PET-MAD-S 1.6 (machine-learned potential) run on TaNbN2 (P-6m2) finished: elastic constant C44 = 186.5 GPa, Poisson's ratio (Hill average) = 0.211, longitudinal speed of sound in a polycrystal = 6.543 km/s, transverse speed of sound in a polycrystal = 3.960 km/s, elastic Debye temperature = 592.6 K
PBE run on Eu₃CoO₄ (No. 221) finished: elastic constant C44 = 45.31 GPa, largest spin moment on one atom = 6.405 μB, Poisson's ratio (Hill average) = 0.279, longitudinal speed of sound in a polycrystal = 4.743 km/s, transverse speed of sound in a polycrystal = 2.626 km/s, elastic Debye temperature = 354.6 K
PBE run on B1 ZrC finished: elastic constant C44 = 155.7 GPa, Poisson's ratio (Hill average) = 0.210, longitudinal speed of sound in a polycrystal = 8.255 km/s, transverse speed of sound in a polycrystal = 5.001 km/s, elastic Debye temperature = 700.2 K [measured: C44 = 159.3 GPa (single crystal, 298 K, carbon-deficient, ZrC0.89 to ZrC0.94), Poisson's ratio = 0.2 (face-centred cubic), longitudinal speed of sound = 8.24 km/s (298 K), Debye temperature = 690 K (NaCl type, from elastic constants)]
MACE-MPA-0+D3(BJ) (machine-learned potential) run on Sr₂HfPbO₆ (No. 83) finished: elastic constant C44 = 76.68 GPa, Poisson's ratio (Hill average) = 0.265, longitudinal speed of sound in a polycrystal = 5.639 km/s, transverse speed of sound in a polycrystal = 3.191 km/s, elastic Debye temperature = 434.9 K
PET-OMat-S (machine-learned potential) run on In₅AlN₆ (No. 157) finished: elastic constant C44 = 56.14 GPa, Poisson's ratio (Hill average) = 0.292, Vickers hardness (empirical estimate) = 9.530 GPa, longitudinal speed of sound in a polycrystal = 5.834 km/s, transverse speed of sound in a polycrystal = 3.163 km/s, elastic Debye temperature = 425.8 K
PET-OMat-S (machine-learned potential) run on ThRu₂Ge₂ (No. 139) finished: elastic constant C44 = 67.79 GPa, Poisson's ratio (Hill average) = 0.305, longitudinal speed of sound in a polycrystal = 4.872 km/s, transverse speed of sound in a polycrystal = 2.582 km/s, elastic Debye temperature = 324.8 K
PBEsol run on body-centered cubic Ba finished: elastic constant C44 = 11.27 GPa, Poisson's ratio (Hill average) = 0.218, longitudinal speed of sound in a polycrystal = 2.119 km/s, transverse speed of sound in a polycrystal = 1.272 km/s, elastic Debye temperature = 108.2 K [measured: C44 = 9.5 GPa (300 K, inelastic neutron scattering), Poisson's ratio = 0.28 (A2, 298 K), longitudinal speed of sound = 2080 m/s (bcc, 293 K), transverse speed of sound = 1.28 km/s, Debye temperature = 110 K (bcc)]
MACE-MPA-0+D3(BJ) (machine-learned potential) run on SrTi2B2O7 (R32) finished: elastic constant C44 = 8.41 GPa, Poisson's ratio (Hill average) = 0.418, longitudinal speed of sound in a polycrystal = 5.772 km/s, transverse speed of sound in a polycrystal = 2.170 km/s, elastic Debye temperature = 292.1 K
PET-OMat-S (machine-learned potential) run on Co₂CuAl (No. 156) finished: elastic constant C44 = 58.22 GPa, Poisson's ratio (Hill average) = 0.309, longitudinal speed of sound in a polycrystal = 5.663 km/s, transverse speed of sound in a polycrystal = 2.975 km/s, elastic Debye temperature = 432.8 K
PET-MAD-S 1.6 (machine-learned potential) run on MgCu₂HfTe₄ (No. 82) finished: elastic constant C44 = 15.72 GPa, Poisson's ratio (Hill average) = 0.399, longitudinal speed of sound in a polycrystal = 3.275 km/s, transverse speed of sound in a polycrystal = 1.344 km/s, elastic Debye temperature = 146.1 K
PET-OMat-S+D3(BJ) (machine-learned potential) run on In₂GaAlAs₄ (No. 115) finished: elastic constant C44 = 39.51 GPa, Poisson's ratio (Hill average) = 0.291, Vickers hardness (empirical estimate) = 4.499 GPa, longitudinal speed of sound in a polycrystal = 4.463 km/s, transverse speed of sound in a polycrystal = 2.421 km/s, elastic Debye temperature = 273.0 K
PET-OMat-S (machine-learned potential) run on LaMnCu2 (P4/mmm) (remark: not the ground state) finished: elastic constant C44 = 29.69 GPa, Poisson's ratio (Hill average) = 0.347
PBE+D3(BJ)-ATM run on ZrTiS2Se2 (P3m1) finished: elastic constant C44 = 14.17 GPa, Poisson's ratio (Hill average) = 0.211
r²SCAN run on ZrAl3-type Pd₃In (No. 139), initial space group I4/mmm, form 1 finished: elastic constant C44 = 83.29 GPa, Poisson's ratio (Hill average) = 0.352, longitudinal speed of sound in a polycrystal = 4.538 km/s, transverse speed of sound in a polycrystal = 2.171 km/s, elastic Debye temperature = 288.6 K
SevenNet-l3i5 (machine-learned potential) run on MnPt₂Pd₉ (No. 164) finished: elastic constant C44 = 49.56 GPa, Poisson's ratio (Hill average) = 0.346, longitudinal speed of sound in a polycrystal = 4.456 km/s, transverse speed of sound in a polycrystal = 2.161 km/s, elastic Debye temperature = 291.3 K
PBEsol run on W finished: elastic constant C44 = 145.7 GPa, Poisson's ratio (Hill average) = 0.297, longitudinal speed of sound in a polycrystal = 5.259 km/s, transverse speed of sound in a polycrystal = 2.825 km/s, elastic Debye temperature = 376.2 K [measured: C44 = 151 GPa (bcc, single crystal, 298 K), Poisson's ratio = 0.28 (bulk), longitudinal speed of sound = 5208 m/s (bcc, polycrystal), transverse speed of sound = 2879 m/s, or 2.879 km/s (bcc, polycrystal), Debye temperature = 383 K (calorimetric, low-temperature limit)]
SevenNet-l3i5 (machine-learned potential) run on Ta2PtCu (P4/mmm) finished: elastic constant C44 = 56.85 GPa, Poisson's ratio (Hill average) = 0.411
WC run on SrCaPBr (No. 123) finished: elastic constant C44 = 20.41 GPa
PET-OMat-S (machine-learned potential) run on GeSi₂C₃ (No. 186) finished: elastic constant C44 = 143.3 GPa, Poisson's ratio (Hill average) = 0.167, Vickers hardness (empirical estimate) = 25.13 GPa, longitudinal speed of sound in a polycrystal = 10.04 km/s, transverse speed of sound in a polycrystal = 6.346 km/s, elastic Debye temperature = 933.6 K
PET-OMat-S (machine-learned potential) run on Pd₂Ga (No. 189) finished: elastic constant C44 = 59.24 GPa, Poisson's ratio (Hill average) = 0.368, longitudinal speed of sound in a polycrystal = 4.378 km/s, transverse speed of sound in a polycrystal = 2.000 km/s, elastic Debye temperature = 271.5 K
PBEsol run on B2 RuAl (No. 221) finished: elastic constant C44 = 138.0 GPa, Poisson's ratio (Hill average) = 0.275, longitudinal speed of sound in a polycrystal = 6.828 km/s, transverse speed of sound in a polycrystal = 3.805 km/s, elastic Debye temperature = 534.1 K [measured: Poisson's ratio = 0.28 (polycrystal, experimental column of Table 8)]
SevenNet-l3i5 (machine-learned potential) run on CaMg₂Bi₂ (No. 164) finished: elastic constant C44 = 14.31 GPa, Poisson's ratio (Hill average) = 0.337, longitudinal speed of sound in a polycrystal = 3.105 km/s, transverse speed of sound in a polycrystal = 1.541 km/s, elastic Debye temperature = 164.3 K
PBEsol run on trigonal Te (No. 152) finished: elastic constant C44 = 45.66 GPa, Poisson's ratio (Hill average) = 0.235, longitudinal speed of sound in a polycrystal = 3.204 km/s, transverse speed of sound in a polycrystal = 1.885 km/s, elastic Debye temperature = 195.9 K [measured: C44 = 31.8 GPa (single crystal), Poisson's ratio = 0.33 (hexagonal), longitudinal speed of sound = 2610 m/s, transverse speed of sound = 1.41 km/s (polycrystal, 98% dense, ultrasonic pulse-echo), Debye temperature = 152 K (compiled low-temperature limit)]
MACE-MPA-0 (machine-learned potential) run on Rb2NiO2 (I4/mmm) finished: elastic constant C44 = 13.90 GPa, Poisson's ratio (Hill average) = 0.254, longitudinal speed of sound in a polycrystal = 3.639 km/s, transverse speed of sound in a polycrystal = 2.090 km/s, elastic Debye temperature = 240.5 K